First-principles data

Formula	Space group	Case	experimental value	Theory	Remark	Largest single-site spin moment (m_max) [μB]
IrNiO4	P2/c	-	-	HISS	-	1.586
CeGaO3	Pnma	-	-	r2SCAN meta-GGA	-	0.969
SmCuO2	R-3m	(11-20) surface, 3.6 Å film	-	N12	-	5.135
ReCr2O6	P42/mnm	-	ordered moment 1.63 μB (for Cr, 2 K, neutron powder diffraction)	r²SCAN+rVV10	-	2.530
Ba2CuWO6	I4/mmm	-	-	optPBE-vdW	doubtful: the moment doesn't fit the electron count, so bands are partly filled on this k-mesh	0.582
K2TlFeO4	I-4	-	-	DFT (PBEsol)	not the ground state	3.715
TlCuBiCl6	C2	(100) surface, 3.5 Å film	-	DFT-LDA	-	0.448
zircon-type ZrSiO4	-	Cr dopant on a Si site (CrSi), on 1 of 8 sublattice sites	-	r2SCAN meta-GGA	doubtful	1.556
KH3Cu2P2O8F2	C2/m	-	-	r²SCAN+D3(BJ)-ATM	-	0.743
2H-VSe2	P63/mmc	sheet, 1 layer	-	HSE03	-	1.351
RhNiCuGa	-	(110) thin film, ≈8 Å thick, Cu → Mn substitution at the outermost Cu sites	-	r2SCAN meta-GGA	-	4.148
nickel dichloride	P63mc	-	NiCl2 (R-3m): ordered moment 2.11 μB (for Ni)	r²SCAN+rVV10	-	1.594